Simulation summary

When Fr₂NbSeBr₅ in I4mm is calculated with HSE06, the calculated Eg is 2.40 eV. When the (1 0 0) surface plane of Cd₂HgSSe₂ in I-4m2 (d_slab = 4.3 Å) is calculated with TASK, the calculated Eg is 2.43 eV. We ran HSEsol+SOC on the (1 0 0) surface plane of GaAlSb₂ in Pmn2₁ (d_slab = 8.7 Å) and found that its calculated Eg is 1.36 eV. When Zn₂AlNO₂ in Cmc2₁ is calculated with N12-SX, the calculated Eg is 3.53 eV. We ran r2SCAN on AgIr₂Cu₂₁ in P2/m and found that its calculated Eg is 0.00 eV. We ran HSE06 on the (1 0 0) surface plane of Ca₂Cu₂Sn in C2/c (d_slab = 14.1 Å) and found that its calculated Eg is 0.00 eV. When a thin (10-10)-oriented layer of WTi₂O₆ (about 13 Å thick, orientation given in the ordered crystal's axes, with niobium in place of the outermost titanium) is calculated with PBEsol, the calculated Eg is 0.00 eV. We ran HSE06 on SrGeF₆ in Fm-3m and found that its calculated Eg is 8.68 eV. We ran HSE06 on the (10-10) surface plane of Mg₃Y₃Ir₂Au in P-62m (d_slab = 6.4 Å) and found that its calculated Eg is 0.00 eV. We ran SOGGA on MgS in P42/mnm and found that its calculated Eg is 3.28 eV. When Cu₂GeSeTe₂ in Cm is calculated with PBEsol, the calculated Eg is 0.00 eV. We ran HSEsol on the (1 1 0) surface plane of FeRh₅Ga₄ in P4/mmm (d_slab = 6.3 Å) and found that its calculated Eg is 0.00 eV. We ran HSE06 on the (11-20) surface plane of Mg₄Pt₂InAl in P-6m2 (d_slab = 11.2 Å) and found that its calculated Eg is 0.00 eV. When Zr2Se3Te in Cm is calculated with HSE03, the calculated Eg is 0.22 eV. When Ca3VN3 in Cmcm is calculated with HISS, the calculated Eg is 2.35 eV. We ran HISS on the (010) surface of NaBH3 in P-1 (12.7 Å film) and found that its calculated Eg is 5.31 eV. When La₂H₄BrCl in P2/m is calculated with HSE06+D3, the calculated Eg is 3.18 eV. When the (0 1 0) surface plane of Zr₂Co₂Al in Immm (d_slab = 15.6 Å) is calculated with HISS, the calculated Eg is 0.00 eV. When the (100) surface of CrP2 in C2/m (17.6 Å film) is calculated with r2SCAN, the calculated Eg is 0.00 eV. When the (11-20) surface plane of InAl₄As₄Sb in R3m (d_slab = 6.2 Å) is calculated with LDA, the calculated Eg is 0.29 eV. When a thin (10-10)-oriented layer of Zr₆AlAs₂ (about 13 Å thick, orientation given in the ordered crystal's axes, with scandium in place of the outermost zirconium) is calculated with HISS, the calculated Eg is 0.00 eV. We ran r2SCAN on Pb5SnTe6 in C2/m and found that its calculated Eg is 0.79 eV. We ran HSE06+D3 on In₈SeS₇ in R3m and found that its calculated Eg is 1.66 eV. We ran r2SCAN+D3(BJ)-ATM on the (100) surface of HfTi4MoN6 in C2/m (9.1 Å film) and found that its calculated Eg is 0.00 eV. In the lab, In5P2As3 (alloy, F-43m) shows a band gap of 0.79 eV (film, 77 K, photoluminescence). When the (1 0 0) surface plane of In₅P₂As₃ in C2 (d_slab = 9.5 Å) is calculated with HISS, the calculated Eg is 1.53 eV. When SrIn₂P₂ in C2/m is calculated with HSE06, the calculated Eg is 0.87 eV. When Li₅CuO₄ in P-1 is calculated with HSE06, the calculated Eg is 2.75 eV. When a two-dimensional (2D) nanosheet of InGeS₃ in P-31m (layer number N = 1) is calculated with HSE06+D3, the calculated Eg is 2.74 eV. We ran HSE06 on HP3-SiS₂ and found that its calculated Eg is 4.30 eV. When the (11-20) surface plane of KRhSe₂ in R3m (d_slab = 5.7 Å) is calculated with r2SCAN (remark: doubtful: the gap is so narrow that the bands may be crossed or inverted), the calculated Eg is 0.14 eV. We ran DD-RSH-CAM on HfSHBr in R3m and found that its calculated Eg is 3.35 eV. We ran HSE06 on HfTa₂Nb₂ in R-3m and found that its calculated Eg is 0.00 eV.